Experimentally, unstrained Ta2C (P-3m1) has a volume of 13.77 Å³/atom (293 K, diffraction). α-Ta$_2$C (space group P$\bar{3}$m1, No. 164) (-0.8% biaxial strain in the (11-20) plane) was studied in PBEsol, where its V/N equals 13.5 Å3/atom. Within MACE-MPA-0 (machine-learned potential), Al$_3$CuTi$_4$ (space group P4/mmm, No. 123) is found to have a V/N of 15.7 Å3/atom. SnCu$_2$S$_2$Te (space group Imm2, No. 44) (at 12 GPa) was studied in r²SCAN, where its V/N equals 19.7 Å3/atom. stannite Cu2CdSiTe4 (space group I-42m) (+0.5% biaxial strain in the (001) plane) was studied in r²SCAN, where its V/N equals 28.1 Å3/atom. Within r²SCAN, Tl$_2$HSeBr (space group P2$_1$/m, No. 11) is found to have a V/N of 28.4 Å3/atom. Within HSE06, Al$_4$Ta$_2$Ti (space group I4/mmm, No. 139) is found to have a V/N of 16.9 Å3/atom. Zn2SnS4 (space group I-42m) was studied in M06-SX, where its V/N equals 22.3 Å3/atom. CoZn$_2$MnSe$_4$ (space group P$\bar{4}$2m, No. 111) (+1.5% uniaxial strain along [001]) was studied in HSE03, where its V/N equals 24.5 Å3/atom. ZnAg$_2$Br$_4$ (space group I$\bar{4}$, No. 82) was studied in HSE06, where its V/N equals 31.2 Å3/atom. InGaBP3 (space group P63mc) (-3% biaxial strain in the (0001) plane) was studied in r²SCAN, where its V/N equals 18.1 Å3/atom. As measured, unstrained TiS2 (C2/m) has a volume of 39.12 Å³/atom (diffraction). Within HSE06+D3(BJ), TiS2 (space group P63mc) (+1.6% biaxial strain in the (0001) plane) is found to have a V/N of 18.7 Å3/atom. AgCs$_3$Te (space group P6$_3$/m, No. 176) was studied in SevenNet-l3i5 (machine-learned potential), where its V/N equals 49.7 Å3/atom.